DFT results

Task: estimate the DD-RSH-CAM with spin-orbit coupling result for Sr2Ga2O5 [Pbca].
Answer: computed bandgap 6.6 eV

Task: estimate the r2SCAN+rVV10 result for Sc5Tl4 [P6_3/mcm].
Answer: computed bandgap 0.0 eV

Q: What does HSE06 give for GeVO(PO4) [Pna2_1]?
A: The computed bandgap is 3.1 eV.

Q: What does r2SCAN+rVV10 give for CoScTe [F-43m]?
A: The computed bandgap is 1.1 eV.

Task: estimate the HSE06 result for CuGa5Te8 [P-42m].
Answer: computed bandgap 1.0 eV

Q: What does HSE06 give for ordered Cd0.25Zn0.75Se [P-43m]?
A: The computed bandgap is 2.1 eV.
Experiment gives Cd0.25Zn0.75Se (alloy, F-43m) a band gap of 2.46 eV (film, 15 K, photoluminescence).

Task: estimate the HSE06 result for AgCO2N3 [Pbcm].
Answer: computed bandgap 4.0 eV

Task: estimate the HSE06 result for BiGa2Se4 [P4/nnc].
Answer: computed bandgap 2.8 eV

Task: estimate the HSE06 result for AgCd2AlS4 [I-42m].
Answer: computed bandgap 2.5 eV

Q: What does HSE06 give for Ga3SiCN3 [Pm]?
A: The computed bandgap is 1.6 eV.

Task: estimate the r2SCAN result for VCr2C2 [Cmcm].
Answer: computed bandgap 0.0 eV

Q: What does r2SCANh give for Cu2CoB2O6 [P21/c]?
A: The computed bandgap is 2.1 eV.

Task: estimate the r2SCAN+rVV10 result for In8As7N [F-43m].
Answer: computed bandgap 0.0 eV

Task: estimate the r2SCAN result for Fe4AlGe [P3m1].
Answer: computed bandgap 0.0 eV

Task: estimate the r2SCAN result for Cr3N [C222_1].
Answer: computed bandgap 0.0 eV

Q: What does r2SCAN give for Ba24SnNb15O64 [R3m]?
A: The computed bandgap is 0.0 eV.

Task: estimate the HSE06 result for SrGe2O5 [Cmce].
Answer: computed bandgap 4.2 eV

Task: estimate the r2SCANh result for BiCu18Sc17O36 [P-3m1].
Answer: computed bandgap 3.4 eV

Q: What does an optimally tuned hybrid with spin-orbit coupling give for YAl2N3 [Cmc2_1]?
A: The computed bandgap is 3.9 eV.

Q: What does HSE06 give for Zn5TeSe4 [I-4m2]?
A: The computed bandgap is 2.1 eV.

Q: What does HSE06 give for AgCd2InS4 [Pmn21]?
A: The computed bandgap is 1.9 eV.

Task: estimate the G0W0 with spin-orbit coupling result for Ba3AlAs3 [Cmce].
Answer: computed bandgap 1.5 eV

Q: What does HSE06 give for Ba24Cr7MoO48 [Cm]?
A: The computed bandgap is 1.9 eV.

Task: estimate the r2SCAN result for Ta3Mo4 [I4/mmm].
Answer: computed bandgap 0.0 eV